DFT results

cubic zirconium monocarbide, ε_[111] = +2%, uniaxial by HSEsol → lowest zone-center optical phonon frequency (negative if imaginary) 401.7 cm⁻¹
SrMgCdN₂ in #107 by HSE → formation energy from the elements -0.09 eV atom⁻¹
KAuO₂ (potassium aurate) in #63, (001) biaxial strain, ε = -0.75% by r²SCAN → calculated minimum direct energy gap 2.327 eV
fergusonite YNbO4 in C2/c by r2SCAN+D3(BJ)-ATM → calculated minimum direct energy gap 4.311 eV [lab value: band gap = 4.55 eV (monoclinic fergusonite, powder, UV-vis diffuse reflectance)]
ordered Mg₀.₂₅Cd₀.₅Hg₀.₂₅Te in #111, under 2 GPa by GGA-PBEsol → average volume per atom 32.5 Å^3/atom
TiRu5 in P-62m by GGA-PBEsol → phonon-limited basal-plane resistivity at 300 K 57.16 μΩ-cm, ρ_c (phonon-limited, 300 K) 42.47 μΩ-cm, electron-phonon mass enhancement parameter λ 0.995, electronic MFP λ_e (T = 300 K) 1.668 nm
CaLa₂ZrO₆ in #148 by HSE06+BSE (remark: doubtful) → binding energy E_bind of the lowest momentum-direct exciton 0.703 eV, lowest optically allowed excitonic transition energy 5.394 eV, BSE refractive index at 589 nm 2.128
NaInS₂ in #164 by GW (G0W0@HSE06) → calculated minimum direct energy gap 3.598 eV
HfV₂S₂Se₃Te in #8 by HSE06+D3(BJ) → magnetic moment per atom 0.30 Bohr magnetons per atom
CdB₂TiO₆ in #148 by revPBE0 → bulk modulus B_0 143 GPa
ZnGeN₂ (zinc germanium nitride) in #166 by RPA@r2SCAN → formation energy from the elements 0.10 eV atom⁻¹
BaLuCu₂Ge₂ in #164 by DFT-LDA → density of electronic states g(E) within roughly 0.2 eV on either side of the Fermi level 0.411 states/eV per atom
BaBO3 in P1, at 4.5 GPa by HISS → calculated band gap 5.73 eV
VCr₃ in #225 by RPA@r2SCAN → ΔE_mix vs. Im-3m V and Im-3m Cr -44.20 meV per atom
Li2MgSnSe4 in I-4 by SevenNet-l3i5 (machine-learned potential) → average volume per atom 26.6 Å^3/atom
CuAuSn in #139 by HSE → average volume per atom 18.3 Å^3/atom